Simulation summary

At the r2SCAN level, orthorhombic Ti3Sn2B4 [Immm, orthorhombic] shows a formation energy of -0.68 eV per atom.

According to HSE06, tetragonal CuMgZnInTe4 [I-4, tetragonal] has a calculated least direct gap of 1.49 eV and a calculated band gap with spin-orbit coupling of 1.24 eV.

At the r2SCAN level, trigonal RbTi2N3 [P-3m1, trigonal] shows a calculated band gap of 1.15 eV.

At the r2SCAN level, monoclinic GaAlO3 [C2/m, monoclinic] shows a density of 4.89 g/cm³ and a cohesive energy of 5.69 eV/atom.

According to r2SCAN, tetragonal Nb2ReRuAu2 [P4mm, tetragonal] has a formation energy of -0.04 eV per atom.

According to GW (G₀W₀@r2SCAN), monoclinic RuOsP4 [P2/m, monoclinic] (start: r²SCAN) has a calculated band gap of 1.07 eV.

At the r2SCAN+rVV10 level, orthorhombic stannous sulfide [Pca21, orthorhombic] shows a volume of 27.0 Å³ per atom. Measurements on SnS (Pnma) find a volume of 24.54 Å³/atom (diffraction).

According to r2SCAN+rVV10, trigonal germanium disulphide(0001) [P3221, trigonal] has a surface energy of 0.33 J/m².

According to r2SCAN, tetragonal silicon dicarbodiimide [P-4n2, tetragonal] has a calculated band gap of 4.70 eV.

At the r2SCAN level, tetragonal ScCo8Ru8InAl14 [P-4m2, tetragonal] shows a largest atomic moment of 0.95 μB, a magnetisation of 0.00 T, a size of the spin polarisation at Fermi level of 0.00 % and a lead of parallel spins over the best other order of -19 meV per magnetic atom.

According to r2SCAN+rVV10, cubic Ca3CdSe4 [Pm-3m, cubic] has a formation energy of -1.90 eV per atom.

At the r2SCAN level, monoclinic Zr8C3Se6 [P21/m, monoclinic] shows a volume of 18.5 Å³ per atom.

At the r2SCAN level, Ir2Au4Be2Al [I4/mmm] shows a formation energy of -0.44 eV per atom.

At the HSE06 level, Ca2FeGaO5 [Pnma] shows a formation energy of -2.43 eV per atom.

According to HSE06, ZnIn2SnN4 [I-42m] has a calculated band gap of 0.85 eV.

According to LDA, tetragonal indium monobismuthide [P4/nmm, tetragonal] has a shear modulus of 18 GPa and a Young's modulus of 48 GPa.

At the r2SCAN level, monoclinic Cd2Zr3O8 [C2/m, monoclinic] shows a magnetic moment of 0.00 μB per atom.

According to r2SCAN, full-Heusler Li2CaSn has a density of 3.46 g/cm³, an energy above competing phases of -43 meV/atom, a cohesive energy of 2.70 eV/atom and a states at Fermi level of 0.02 per eV per atom.

According to PBEsol, the (001) surface of Sc3Cu5 [P4/mmm] has a surface energy of 1.75 J/m².

At the r2SCAN level, monoclinic niobium diarsenide [C2/m, monoclinic] shows a shear modulus of 98 GPa and a Young's modulus of 236 GPa.

At the HSE06 level, rhombohedral CuTaO3 [R-3c, rhombohedral] shows a calculated band gap of 2.11 eV. Measurements on CuTaO3 (R-3c) find a band gap of 2.23 eV (powder, diffuse reflectance).

According to r2SCAN+rVV10, monoclinic V2O5·3H2O [C2, monoclinic] has a volume of 10.3 Å³ per atom.

According to r2SCAN+rVV10, monoclinic RbGd2AlTa2O10 [C2/c, monoclinic] has a formation energy of -3.37 eV per atom.

According to r2SCAN+rVV10, hexagonal W5N6(11-22) [P63/mcm, hexagonal] has a surface energy of 3.14 J/m².

According to r2SCAN, trigonal dipotassium tetratungstate(0001) [P-3, trigonal] has an ionization energy of 7.06 eV.

According to HSE06, LiLa2CuO2Se2 [P4/nmm] has a calculated least direct gap of 2.73 eV and a calculated band gap with spin-orbit coupling of 2.63 eV.

According to r2SCAN, trigonal Li4Ca4Si2S5 [P-3m1, trigonal] has a bulk modulus of 54 GPa.

According to r2SCAN+rVV10, CsIrGa4Ge2 [P4/mmm] has a formation energy of -0.21 eV per atom.

According to r2SCAN+rVV10, the (001) surface of Li2HfTe3 [C2/m] has a surface energy of 0.39 J/m².

According to HSEsol, monoclinic PbIn15Se8S16 [Pm, monoclinic] has a calculated band gap of 1.22 eV.

At the r2SCAN level, tetragonal WCrGe [I4/mmm, tetragonal] shows a largest atomic moment of 1.28 μB, a magnetisation of 0.00 T, a size of the spin polarisation at Fermi level of 0.00 % and a lead of parallel spins over the best other order of -47 meV per magnetic atom.

At the G0W0 with spin-orbit coupling level, Pb3SnO6 [R3] shows a calculated band gap of 1.82 eV.